* cubic CdAgSb [F4̄3m]: r2SCAN+rVV10 mass density 7.98 g/cm3, ΔE vs. competing phases 70 meV/atom, cohesive energy per atom 2.42 eV atom⁻¹, DOS at EF 0.28 per eV per atom
* cubic nickel orthosilicate [Fd3̄m]: HSE06, on the structure from r2SCAN+U electronic contribution to the dielectric constant 3.80
* orthorhombic SnHfTe₃ [Pnma]: r2SCAN+rVV10 mass density 6.88 g/cm3, ΔE vs. competing phases 21 meV/atom, cohesive energy per atom 4.21 eV atom⁻¹
* AlS [R3m], (0001) surface: r2SCAN+D4 specific surface energy 0.11 J/m^2
* ZrNb4 [C2/m]: r2SCAN atomic volume 18.9 Å^3/atom
* tetragonal InCa [I4/mmm]: r2SCAN+rVV10 net magnetization 0.00 μB per atom
* rhombohedral SnLa₂Se [R3̄m], temperature: 300: Boltzmann equation in r2SCAN (remark: without scattering by electrons; metallic, and in good metals electrons carry most of the heat; the lattice part leaves out scattering by electrons, so may be too high) avg. lattice thermal conductivity (LTC) at 300 K with the r2SCAN meta-GGA 7.47 W/(m K), lowest directional κL at 300 K (r2SCAN, phonon BTE) 7.27 W/(m K), ratio of κL in the most conductive direction to that in the least conductive at 300 K (Boltzmann transport, r²SCAN) 1.04
* triclinic Nb₃Li₄TeO₁₂(110) slab [P1]: r2SCAN (remark: perhaps lowered by a distortion) specific surface energy 0.64 J/m^2
* monoclinic AuBaO₂ [C2/m]: r2SCAN atomic volume 18.1 Å^3/atom
* monoclinic Ti₂Sc₂O₇ [C2/m]: PBE0 net magnetization 0.00 μB per atom
* cubic ordered In₀.₇₅Ga₀.₂₅P [P4̄3m]: r2SCAN+rVV10 formation energy from the elements -0.04 eV atom⁻¹
* tetragonal bismuth oxyselenide [I4/mmm]: r2SCAN formation energy from the elements -1.05 eV atom⁻¹; vs expt.: formation enthalpy = -438 kJ/mol (give or take 0.035, at 298 K, from decomposition pressures)
* Mg3Fe2O7 [Cmc21], element: Mg: harmonic phonons (r2SCAN+U, with PBEsol+U's Born charges) one-dimensional root-mean-square displacement of magnesium at 0 K from r2SCAN+U 0.0527 Å, one-dimensional root-mean-square displacement of magnesium at 298 K from r2SCAN+U 0.082 Å
* orthorhombic AlSiP₃ [Pnma]: r2SCAN, Reuss's bound at 300 K Reuss bulk modulus KR at 300 K (r2SCAN) 87.6 GPa
* tetragonal Zn₂GeS₄ [I4̄]: HSE06 calculated E_gap 3.11 eV
* rhombohedral TiNiF₆(101̄1) slab [R3̄]: r2SCAN specific surface energy 0.58 J/m^2
* trigonal Tl₂AuPd [P3̄m1]: r2SCAN B0 70 GPa
* orthorhombic In₂Mg₅Ba [Immm]: r2SCAN atomic volume 27.6 Å^3/atom
* rhombohedral ordered Mg₀.₅Hg₀.₅O [R3̄m]: a calculation of effective masses (r2SCAN on HSE06's structure, without spin-orbit coupling) DOS effective mass of electrons mde 1.96 m₀, hole density-of-states effective mass 4.60 m₀, mean hole effective mass mh* 2.11 m₀, smallest vertical gap to the next band up among states near the conduction band edge 2.79 eV, m*e along the lightest axis 0.37 m₀, electron effective mass in the heaviest direction 1.29 m₀
* MgHgSe2 [I-42d]: r2SCAN+rVV10 shear modulus G 15 GPa, modulus of elasticity 40 GPa
* rhombohedral NiMgGe₂O₆ [R3]: HSE06, on the structure from r2SCAN+U, of the electrons alone, at long wavelengths index of refraction 1.918, linear birefringence 0.030
* hexagonal Ta₅Si₃N [P6₃/mcm]: PBEsol net magnetization 0.00 μB per atom
* Ge2SiS6 [C2/c]: strained cells' stresses (r2SCAN+rVV10) P-wave modulus M as provided to AMSET 48 GPa
* monoclinic V₂TiLi₂O₆ [C2/m]: r2SCAN+U net magnetization 0.00 μB per atom